SCAN predicts that VGe3 (Pm-3n) (+1.6% uniaxial strain along [111]) (remark: doubtful) has a volume per atom of 16.2 Å^3/atom.

PET-MAD-S 1.6 (machine-learned potential) predicts that rhombohedral ordered GeTe0.25Se0.75 (R3m) (+3.6% [0001] uniaxial strain) (remark: doubtful: it relaxed to a cell whose proportions differ from the given one's by over 8%) has a volume per atom of 25.8 Å^3/atom.

r2SCAN meta-GGA predicts that rhombohedral ordered Al0.5In1.5O3 (R-3) has a volume per atom of 11.7 Å^3/atom.

DFT-LDA gives TaNbW2S8 (Cmmm) a volume per atom of 18.7 Å^3/atom.

PBE+D3(BJ) gives zinc-blende CSi a volume per atom of 10.3 Å^3/atom. Experiment gives CSi (F-43m) a volume of 10.35 Å³/atom (diffraction).

DFT (PBE) predicts that orthorhombic F3Sc (Pnma) has a volume per atom of 11.4 Å^3/atom. As measured, F3Sc (Pm-3m) has a volume of 16.15 Å³/atom (300 K, diffraction).

r²SCAN+rVV10 gives trigonal N2PbSi (P3m1) ((0001)-plane biaxial strain: +0.5%) a volume per atom of 15.3 Å^3/atom.

DFT (PBEsol) gives monoclinic Al5As7Ga2 (C2) (ordered, space group C2, 43% unlike pairs) a volume per atom of 23.0 Å^3/atom.

r2SCAN meta-GGA gives C11b NbSi2 a volume per atom of 14.7 Å^3/atom. In experiments on NbSi2 (P6222), the volume is 14.60 Å³/atom (diffraction).

rSCAN predicts that trigonal Pb5SiSn2 (P3m1) has a volume per atom of 37.2 Å^3/atom.

PET-OMat-S (machine-learned potential) gives tetragonal Ba2HfO4 (I4/mmm) (-1% [001] uniaxial strain) a volume per atom of 17.0 Å^3/atom.

r2SCAN meta-GGA predicts that rhombohedral C5Hf8 (R-3m) ((0001)-plane biaxial strain: -1%) has a volume per atom of 14.9 Å^3/atom.

rigid-ion Morse (force field) predicts that trigonal BaO2Zn (P3_121) ((0001)-plane biaxial strain: -0.75%) has a volume per atom of 17.0 Å^3/atom. In the lab, unstrained BaO2Zn (P3121) shows a volume of 16.84 Å³/atom (diffraction).

DFT (PBEsol) gives tetragonal ordered Ga0.8Al0.2N (I-4m2) ((100)-plane biaxial strain: +1.5%) a volume per atom of 11.6 Å^3/atom.

PBE+D3(BJ) predicts that monoclinic HfPtSe4 (P2/m) ((100)-plane biaxial strain: -2%) has a volume per atom of 21.9 Å^3/atom.

PET-OMAD-S (machine-learned potential) predicts that orthorhombic C5GeSn6 (Pmm2) has a volume per atom of 17.5 Å^3/atom.

DFT (PBE) gives tetragonal Cd2CuGaSe4 (I-42m) a volume per atom of 26.1 Å^3/atom.

CHGNet 0.3.0 (machine-learned potential) gives hcp Li (P63/mmc) a volume per atom of 20.6 Å^3/atom. Experimentally, it has a volume of 21.34 Å³/atom (78 K, diffraction).

PBE+U predicts that tetragonal Cd2FeGe2O7 (P-42_1m) has a volume per atom of 14.2 Å^3/atom.

rigid-ion Morse (force field) predicts that BaCaTi2O6 (Cm) (remark: doubtful) has a volume per atom of 12.1 Å^3/atom.

DFT (PBEsol) predicts that monoclinic AuO7P2Sb (C2) has a volume per atom of 13.5 Å^3/atom.

PBE+D3(BJ) predicts that trigonal HfS3SeTi (P3m1) has a volume per atom of 20.9 Å^3/atom.

r2SCAN meta-GGA gives SrI2 (Fm-3m) a volume per atom of 43.4 Å^3/atom. As measured, SrI2 (Pbca) has a volume of 41.18 Å³/atom (diffraction).

PBE+D3(BJ) predicts that InTe (R3m) has a volume per atom of 35.2 Å^3/atom. When InTe (Fm-3m) is measured, the volume is 29.22 Å³/atom (diffraction).